Computed values

Compound  Symmetry  Case  Method  Remark  Result  measured
C15 NbCr2  -  -  optB88-vdW  -  DOS within ~0.4 eV of E_F 1.172 states/eV per atom  -
Fe-Co-Ni-Pd compound FeCo6NiPd  No. 8  -  GGA-PBEsol  -  ΔH_f 0.04 eV atom⁻¹  -
niobium gallium carbide Nb3GaC  No. 63  neutral vacant Ga site, 30-atom host supercell, chemical potentials taken from the elemental phases  r2SCAN+SOC  doubtful: it includes the strain energy of another functional's geometry  defect formation energy 3.26 eV  -
Ti-Cu compound TiCu3  No. 194  (0001) surface plane, 8.3 Å thin film  HISS  doubtful: it includes the strain energy of another functional's geometry  surface formation energy 1.85 J/m2  -
hafnium nickel germanide Hf3Ni2Ge4  No. 12  -  r²SCAN  -  atomic volume 16.1 Å³/atom  -
CsCoC4O4  I-4  neutral C vacancy, 40-atom cell  GGA-PBEsol  -  calculated E_LUMO − E_HOMO 1.206 eV  -
Mo-Ru compound MoRu6  -  slab model of the (001) surface, approximately 12 Å thick, {210} in cubic notation  LDA  -  electron work function 4.63 eV  -
Mn-Fe-Pd-Ni compound MnFe4Pd2Ni  No. 123  -  PET-OMat-S (machine-learned potential)  -  atomic volume 12.5 Å³/atom  -
kesterite Cu2ZnSnSe4  -  Cd substituting for Cu (site 1 of 2), with 10% cadmium  HSE  -  calculated widest gap in the density of states around E_F 0.598 eV; calculated E_LUMO − E_HOMO 0.000 eV  undoped Cu2ZnSnSe4 (tetragonal (kesterite or stannite), I-4): band gap 0.93 eV (300 K, spectroscopic ellipsometry)
Cr-Co-Ga compound CrCo4Ga3  No. 123  Sn substituting for Ga (14-fold site), with 16.7% tin  optB88-vdW  -  DOS within ~0.4 eV of E_F 0.701 states/eV per atom; net μ_spin per cell 7.88 μB; largest local spin magnetic moment μ_spin 1.631 μB  -
TaW2Mo  P4mm  (110) surface, 9.0 Å film  SG4  doubtful: it includes the strain energy of another functional's geometry  surface formation energy 3.42 J/m2  -
BaMgAgGa  R3m  (11-20) surface, 4.7 Å film  GGA-PBEsol  -  average nearest-neighbour interatomic distance 2.869 Å; separation of the film's two opposite outermost atomic planes 2.689 Å; shortest interatomic distance 2.716 Å  -